Simulation summary

Calculations on neutral V_Na in monoclinic sodium metathioborate (space group #14) (calculated in a cell of 32 atoms) with LDA (remark: doubtful: the moment doesn't fit the electron count, so bands are partly filled on this k-mesh) yield a total magnetization of the cell of 0.672 μB and a largest on-site spin moment of 0.193 μB.
Calculations on a neutral P-on-Al antisite (next to 1 As and 3 P) in Ga3Al2PAs4 (space group Cm) (30-atom cell, from the pure elements) with PBEsol (remark: doubtful: it relaxed to a cell whose proportions differ from the given one's by over 8%) yield a defect formation energy of 2.7 eV.
Calculations on Ge_Sb (site 1 of 5) in trigonal In4Al2AsSb5 (space group #156) (1 out of 15) with PBE yield a calculated E_LUMO − E_HOMO of 0.000 eV.
Calculations on rhombohedral BaPbSSe (space group #160) with rSCAN yield a calculated Eg of 2.0 eV.
Calculations on tetragonal SrCuNiAs2(100) (space group #119) (6.2-Å-thick slab) with LDA yield an E_vac − EF of 4.0 eV.
With PBE, we obtain for CsNiCl3-type cesium cadmium bromide(10-10) (19.8-Å-thick slab) an ionization potential (IP) of 5.8 eV.
With PBEsol, we obtain for neutral In_i in rhombohedral ScInO3 (space group #155) (40-atom supercell, elemental reference states) a defect formation energy of 6.2 eV.
Calculations on hexagonal titanium nitride(11-20) (space group #187) (7.2-Å-thick slab) with PBEsol yield a ⟨dNN⟩ of 2.014 angstrom, a geometric slab thickness excluding atomic radii of 5.483 angstrom and a shortest interatomic contact of 1.915 angstrom.
With PBE, we obtain for cubic TaCo2Ag(110) (space group #225) (8.5-Å-thick slab) an E_vac − EF of 4.7 eV.
With r2SCAN, we obtain for H_F in cubic lithium fluoride (space group #225) (1 out of 27) a cell parameter a of 3.992 angstrom, a mean distance between the dopant and its 6 nearest neighbours of 2.003 angstrom and a volumetric strain based on volume per atom of 0.107 %.
With PBE, we obtain for monoclinic niobium dioxide(100) (space group #12) (12.4-Å-thick slab) an E_surf of 1.2 J m-2.
With PBE, we obtain for the (001) surface of orthorhombic PtSi (space group Pnma) (9.0 Å film) a density of states N(E) averaged over approximately EF ± 0.2 eV of 0.450 states/eV per atom.
With PBEsol, we obtain for tetragonal LiAlSi(001) (space group #129) (6.6-Å-thick slab) a density of states N(E) averaged over approximately EF ± 0.2 eV of 0.156 states/eV per atom.
With RPBE, we obtain for orthorhombic ordered Hf0.5Ti0.5Si2 (space group #38) a density of states N(E) averaged over approximately EF ± 0.4 eV of 0.279 states/eV per atom.
With SevenNet-l3i5 (machine-learned potential), we obtain for triclinic ordered Na0.75Li0.25BO2 (space group #1) an atomic volume of 13 Å³/atom.
Calculations on cubic Li2AgSn (space group #225) with PBE yield a density of states N(E) averaged over approximately EF ± 0.2 eV of 0.300 states/eV per atom and an average band velocity magnitude at EF of 10.42 10⁵ m/s.
With LDA, we obtain for neutral V_Sn (next to 4 Si) in orthorhombic ordered Sn0.25Ge0.125Si0.625 (space group #38) (calculated in a cell of 32 atoms) (remark: doubtful: the cell, or its vacuum, may be too small for this result) a calculated E_LUMO − E_HOMO of 0.072 eV.
With HSE06@PBE, we obtain for a neutral Zn vacancy (site 3 of 3) in Zn3GeO4 (space group R3m) (32-atom cell) (remark: doubtful: the cells may differ in a second way, such as a distortion that only some of them made, so their differences needn't come from the stated change) a calculated maximum bandgap in the neighbourhood of the Fermi energy of 1.873 eV and a calculated E_LUMO − E_HOMO of 1.873 eV.
With r2SCAN+rVV10, we obtain for the (001) surface of LaMnSi2 (space group Cmcm) (6.0 Å film) an E_vac − EF of 3.6 eV.
Experiment gives SrNbO3 (Pnma) a volume of 13.07 Å³/atom (diffraction). Calculations on cubic perovskite SrNbO3 (space group Pm-3m) with r2SCAN yield an atomic volume of 13 Å³/atom.
Calculations on As_S (site 2 of 3) in trigonal ordered ZrS1.5Se0.5 (space group #156) (1 out of 12) with MACE-MPA-0 (machine-learned potential) (remark: doubtful: it includes the strain energy of another functional's geometry) yield a substitution energy of 2.5 eV.
Calculations on a sheet of WTe2 (space group R3m) (2 layers) with rVV10 (remark: doubtful) yield an electron affinity χ of 3.9 eV.
In experiments on AlP (F-43m), a = 5.451 Å (cubic) and the density is 2.4 g/cm³ (cubic, 300 K). With PBEsol, we obtain for cubic aluminum phosphide a cell parameter a of 5.470 angstrom, a calculated density of 2.352 g cm⁻³, a ⟨dNN⟩ of 2.369 angstrom and an average distance from P to its 4 nearest neighbors of 2.369 angstrom.
Experimentally, bulk Ga2O3 (β, C2/m) has an optical gap of 4.7 eV (single crystal, (100) face, UV transmission). Calculations on monoclinic gallium oxide(100) (18.2-Å-thick slab) with HSE06@PBE yield a calculated Eg of 3.7 eV.